First-principles data

Li2O (Fm-3m) by DFT (r2SCAN) (remark: without LO-TO splitting) -> maximum zone-center phonon frequency (no LO-TO splitting) 541 cm^-1 [lab value: highest zone-centre phonon = 520 cm⁻¹ (antifluorite, powder, Raman spectroscopy)]
AlSiCN (P3m1, no. 156) by DFT (PBEsol) -> volume per atom 10 Å^3/atom
ZrMo8O26 (P-1, no. 2) by DFT (r2SCAN) -> electronic contribution to the dielectric constant 5.41
InAl4As5 (C2221), (011) surface by r²SCAN+rVV10 -> surface formation energy 0.9 J m⁻²
Li3PSe4 (Pmn2_1, no. 31) by r²SCAN+rVV10 -> heat of formation -0.9 eV per atom
Mg2Zr7N9 (P-3m1, no. 164) by phonons alone in r²SCAN, at 300 K -> electronic mean free path ℓ at room temperature calculated with r²SCAN 3.6 nm
ordered CuIn0.5Al0.5Se2 (I-4, no. 82) by DFT (r2SCAN) -> crystal density 5.27 g cm⁻³, signed distance to the hull of all other phases (positive above) 4 meV per atom, cohesive energy (E_coh) 3.64 eV per atom
Mg5In2Ga (I4/mcm, no. 140) by DFT-LDA -> heat of formation -0.1 eV per atom